Simulation summary

1. TiWZn$_4$ in P4/mmm: MACE-MPA-0 (machine-learned potential) (remark: doubtful: it relaxed to a cell whose proportions differ from the given one's by over 8%; without LO-TO splitting) maximum zone-center phonon frequency (no LO-TO splitting) 201 cm-1
2. Sr$_2$AlNbO$_6$ in I4/m: mTASK computed lowest direct band-gap energy E$_{dir}$ 4.187 eV
3. In4Se5S in Cm: optB88-vdW electron effective mass 0.32 m_e
4. Mg$_2$ScSn in P4/mmm, pressure: 6 GPa: BEEF-vdW (remark: without LO-TO splitting) maximum zone-center phonon frequency (no LO-TO splitting) 302 cm-1
5. HfMoZrCN2 in Cmcm, at 16 GPa: HSE06 density of states N(E) averaged over approximately E$_F$ ± 0.4 eV 0.425 states/eV per atom
6. pyrite-type GeN$_2$ in Pa-3: SevenNet-l3i5+D3(BJ) (machine-learned potential) mean atomic volume 8.8 Å^3/atom
7. Mg$_6$NiPtPd$_4$ in I4/mmm: r2SCAN+rVV10 mean atomic volume 15.2 Å^3/atom
8. Sc2AsS in C2/m: HSE06 mean atomic volume 19.0 Å^3/atom
9. ScZrIn in I4mm: HSE06 mean atomic volume 23.0 Å^3/atom
10. H$_2$SO$_4$ in C2/c: HSE06+D3(BJ) lowest Γ-point phonon frequency excluding acoustic modes (imaginary reported as negative) 50.12 cm-1
11. tetragonal PbTiO$_3$ in P4mm: PBEsol mean atomic volume 12.7 Å^3/atom; vs measured: volume = 12.68 Å³/atom (298 K, diffraction)
12. RbClF2 in C2/m: PBEsol ε(0) 5.9
13. 15R-ZnS in R3m, +1.5% biaxial strain in the (0001) plane: r2SCAN (remark: doubtful: a label or description may not fit the structure that was computed) cell length a 3.864 Å, c-axis lattice parameter 46.40 Å; vs measured: unstrained ZnS (15R, R3m): a = 3.82, c = 46.8 Å (hexagonal axes)
14. BeZn$_3$S$_2$Se$_2$ in Amm2: LDA enthalpy of formation -0.81 eV/atom
15. ordered K$_{0.2}$Na$_{0.8}$Cl in R-3m: PBEsol (remark: without LO-TO splitting) maximum zone-center phonon frequency (no LO-TO splitting) 238 cm-1
16. Si4C3Ge in P-43m, +1% biaxial strain in the (001) plane: BEEF-vdW density of states N(E) averaged over approximately E$_F$ ± 0.2 eV 0.136 states/eV per atom, total energy per atom referenced to zero strain 2.239 meV per atom, avg. in-plane stress (+ = tension) 2.851 GPa
17. ordered Zr$_{0.5}$Hf$_{0.5}$Ru in Fm-3m: r2SCAN mass density 11.46 g cm⁻³, mean distance to the closest neighbouring atom 2.811 Å, cell length a 6.491 Å, avg. NN distance at the Hf site (8 neighbors) 2.811 Å
18. MgGa$_2$SiSb$_4$ in I-42m: AM05 enthalpy of formation -0.06 eV/atom
19. NaInSnF$_6$ in P312: PET-MAD-S 1.6 (machine-learned potential) C$_{44}$ 8.02 GPa, Hill-averaged Poisson ratio 0.382, polycrystalline P-wave velocity 2.984 km s⁻¹, transverse elastic wave velocity in the polycrystal 1.305 km s⁻¹, Θ$_D$ (elastic) 166.3 K
20. cubic perovskite SrSiO$_3$: AM05 computed lowest direct band-gap energy E$_{dir}$ 3.418 eV
21. ordered BeZn$_{0.5}$Hg$_{0.5}$S$_2$ in P-42m, (001) in-plane biaxial strain of +1%: PBEsol (remark: without LO-TO splitting) maximum zone-center phonon frequency (no LO-TO splitting) 530 cm-1
22. ordered Mo$_{0.5}$W$_{0.5}$O$_3$ in P4/n: AM05 enthalpy of formation -2.15 eV/atom
23. chalcopyrite CuAlS$_2$ in I-42d: r2SCAN cell length a 5.293 Å, c-axis lattice parameter 10.46 Å, mass density 3.503 g cm⁻³, mean distance to the closest neighbouring atom 2.272 Å; vs measured: a = 5.323 Å, density = 3.47 g/cm³ (chalcopyrite)
24. Ti$_3$CuAl$_2$ in P3m1: PBEsol C$_{33}$ 220.8 GPa, C$_{44}$ 49.80 GPa, Hill-averaged Poisson ratio 0.393